Simulation summary

Within PBEsol+DMFT at 600 K, paramagnetic, CaCoGe2O6 (space group C2/c) is found to have a largest unscreened (instantaneous) local moment along one axis within DMFT of 2.90 μB, a largest screened local moment along one axis from paramagnetic DMFT of 2.88 μB and a paramagnetic bandgap Eg calculated with DMFT of 2.58 eV.

GdBi3Fe4O12 (space group Pm) was studied in PBEsol+DMFT at 600 K, paramagnetic, where its largest unscreened (instantaneous) local moment along one axis within DMFT equals 4.71 μB, its largest screened local moment along one axis from paramagnetic DMFT equals 4.68 μB and its paramagnetic bandgap Eg calculated with DMFT equals 3.12 eV.

NaFeF4 (space group P21/c) was studied in PBEsol+DMFT at 600 K, paramagnetic, where its largest unscreened (instantaneous) local moment along one axis within DMFT equals 4.83 μB, its largest screened local moment along one axis from paramagnetic DMFT equals 4.81 μB and its paramagnetic bandgap Eg calculated with DMFT equals 5.9 eV.

Within PBEsol+DMFT at 600 K, paramagnetic, FeAlTiO5 (space group Cmc2_1) is found to have a largest unscreened (instantaneous) local moment along one axis within DMFT of 4.71 μB, a largest screened local moment along one axis from paramagnetic DMFT of 4.69 μB and a paramagnetic bandgap Eg calculated with DMFT of 1.89 eV.

RbCr3S5 (space group C2/m) was studied in r2SCAN+DMFT at 600 K with a fixed double counting, paramagnetic, where its largest unscreened (instantaneous) local moment along one axis within DMFT equals 3.27 μB and its largest screened local moment along one axis from paramagnetic DMFT equals 3.00 μB.

Ca3Ru2O7 (space group Cmc21) was studied in r2SCAN+DMFT at 600 K, paramagnetic, where its largest unscreened (instantaneous) local moment along one axis within DMFT equals 1.92 μB, its largest screened local moment along one axis from paramagnetic DMFT equals 1.39 μB and its DMFT bandgap Eg in the PM phase equals 0.0 eV.

Within PBEsol+DMFT at 600 K, paramagnetic, BaCrF5 (space group P212121) is found to have a largest unscreened (instantaneous) local moment along one axis within DMFT of 3.01 μB and a largest screened local moment along one axis from paramagnetic DMFT of 2.93 μB.

CrWO4 (space group Cmmm) was studied in PBEsol+DMFT at 600 K, paramagnetic, where its largest unscreened (instantaneous) local moment along one axis within DMFT equals 3.09 μB, its largest screened local moment along one axis from paramagnetic DMFT equals 2.93 μB and its DMFT bandgap Eg in the PM phase equals 0.0 eV.

normal spinel cobalt gallate was studied in PBEsol+DMFT at 600 K, paramagnetic, where its largest unscreened (instantaneous) local moment along one axis within DMFT equals 2.90 μB, its largest screened local moment along one axis from paramagnetic DMFT equals 2.87 μB and its paramagnetic bandgap Eg calculated with DMFT equals 3.95 eV. When it is measured, the optical gap is 3.55 eV (single crystal, melt-grown bulk, ellipsometry).

SrLaNiRuO6 (space group Pc) was studied in PBEsol+DMFT at 600 K, paramagnetic, where its largest unscreened (instantaneous) local moment along one axis within DMFT equals 2.77 μB, its largest screened local moment along one axis from paramagnetic DMFT equals 2.48 μB and its paramagnetic bandgap Eg calculated with DMFT equals 1.5 eV.

Within PBEsol+DMFT at 600 K, paramagnetic, TmCrF6 (space group Fm-3m) (remark: 4f moments left out; 4f levels left out) is found to have a largest unscreened (instantaneous) local moment along one axis within DMFT of 3.02 μB, a largest screened local moment along one axis from paramagnetic DMFT of 2.93 μB and a paramagnetic bandgap Eg calculated with DMFT of 3.5 eV.

Within PBEsol+DMFT at 600 K, paramagnetic, SrMnN2 (space group P21/c) is found to have a largest unscreened (instantaneous) local moment along one axis within DMFT of 2.30 μB, a largest screened local moment along one axis from paramagnetic DMFT of 1.33 μB and a DMFT bandgap Eg in the PM phase of 0.0 eV.

KGe2V3O9 (space group P63/mmc) was studied in r2SCAN+DMFT at 600 K, paramagnetic, where its largest unscreened (instantaneous) local moment along one axis within DMFT equals 2.13 μB, its largest screened local moment along one axis from paramagnetic DMFT equals 1.93 μB and its paramagnetic bandgap Eg calculated with DMFT equals 1.27 eV.

BaMnSnS4 (space group Fdd2) was studied in PBEsol+DMFT at 600 K, paramagnetic, where its largest unscreened (instantaneous) local moment along one axis within DMFT equals 4.78 μB, its largest screened local moment along one axis from paramagnetic DMFT equals 4.76 μB and its paramagnetic bandgap Eg calculated with DMFT equals 2.52 eV. When BaMnSnS4 (Fdd2) is measured, the band gap is 1.9 eV (orthorhombic).

LiNiPO4 (space group Cmcm) was studied in r2SCAN+DMFT at 600 K, paramagnetic, where its largest unscreened (instantaneous) local moment along one axis within DMFT equals 1.92 μB, its largest screened local moment along one axis from paramagnetic DMFT equals 1.90 μB and its paramagnetic bandgap Eg calculated with DMFT equals 5.65 eV. In the lab, LiNiPO4 (Pnma) shows an optical gap of 5.1 eV (powder, main absorption edge in diffuse reflectance).

Within r2SCAN+DMFT at 600 K, paramagnetic, Y3NiGaS7 (space group P6_3) is found to have a largest unscreened (instantaneous) local moment along one axis within DMFT of 1.81 μB, a largest screened local moment along one axis from paramagnetic DMFT of 1.72 μB and a paramagnetic bandgap Eg calculated with DMFT of 2.46 eV.

Sr4Mo3O10 (space group I4/mmm) was studied in r2SCAN+DMFT at 600 K, paramagnetic, where its largest unscreened (instantaneous) local moment along one axis within DMFT equals 1.80 μB, its largest screened local moment along one axis from paramagnetic DMFT equals 0.67 μB and its DMFT bandgap Eg in the PM phase equals 0.0 eV.

Within PBEsol+DMFT at 600 K, paramagnetic, Ca8Zn3CoSi8O28 (space group P-4) is found to have a largest unscreened (instantaneous) local moment along one axis within DMFT of 2.89 μB, a largest screened local moment along one axis from paramagnetic DMFT of 2.86 μB and a paramagnetic bandgap Eg calculated with DMFT of 3.39 eV.

BaPbMnS4 (space group Fdd2) was studied in PBEsol+DMFT at 600 K, paramagnetic, where its largest unscreened (instantaneous) local moment along one axis within DMFT equals 4.74 μB, its largest screened local moment along one axis from paramagnetic DMFT equals 4.71 μB and its paramagnetic bandgap Eg calculated with DMFT equals 1.33 eV.

Li2Mn(CO3)(PO4) (space group P-1) was studied in PBEsol+DMFT at 600 K, paramagnetic, where its largest unscreened (instantaneous) local moment along one axis within DMFT equals 4.00 μB, its largest screened local moment along one axis from paramagnetic DMFT equals 3.93 μB and its DMFT bandgap Eg in the PM phase equals 2.0 eV.

Within PBEsol+DMFT at 600 K, paramagnetic, Li2Mn4N3 (space group P2_1/c) is found to have a largest unscreened (instantaneous) local moment along one axis within DMFT of 4.27 μB, a largest screened local moment along one axis from paramagnetic DMFT of 4.17 μB and a DMFT bandgap Eg in the PM phase of 0.0 eV.

Within r2SCAN+DMFT at 600 K, paramagnetic, CaMoO3 (space group Pnma) is found to have a largest unscreened (instantaneous) local moment along one axis within DMFT of 1.93 μB and a paramagnetic bandgap Eg calculated with DMFT of 0.0 eV.

perovskite thulium nickelate (space group Pnma) was studied in r2SCAN+DMFT at 600 K, paramagnetic (remark: 4f moments left out), where its largest unscreened (instantaneous) local moment along one axis within DMFT equals 1.74 μB and its largest screened local moment along one axis from paramagnetic DMFT equals 1.59 μB.

Within PBEsol+DMFT at 600 K, paramagnetic, Mg3MnO4 (space group I4/mmm) is found to have a largest unscreened (instantaneous) local moment along one axis within DMFT of 4.84 μB, a largest screened local moment along one axis from paramagnetic DMFT of 4.82 μB and a paramagnetic bandgap Eg calculated with DMFT of 3.56 eV.